Calculated properties

| formula | space group | system | experiment | theory | result |
|---|---|---|---|---|---|
| MgCu2-type LaAl₂ | - | at p = 3 GPa | LaAl2 (Fd-3m) at ambient pressure: band gap = 0 eV (a metal, no gap) | PBEsol+D3(BJ)+SOC | calculated Eg 0.00 eV |
| rhombohedral H6 Na3 O7 Ta1 | #146 | biaxial ε∥ = +1.6%, (0001) plane | - | GGA-PBE | electron effective mass 0.55 m₀ |
| orthorhombic Ge1 O8 Si3 | #65 | biaxial ε∥ = +0.8%, (001) plane | - | PET-OMAD-S+D3(BJ) (machine-learned potential) | energy difference ΔE with respect to the unstrained lattice 1.564 meV/atom; average of the two in-plane principal stresses (tension taken as positive) 3.763 GPa |
| cubic Si2 Ti1 | #225 | - | - | GGA-PBE | average DOS within approximately ±0.2 eV of the Fermi level 1.058 states/eV per atom; average vF 3.627 10⁵ m/s; spin polarization near the Fermi level 17.46 %; maximum site-projected spin moment 0.271 μ_B |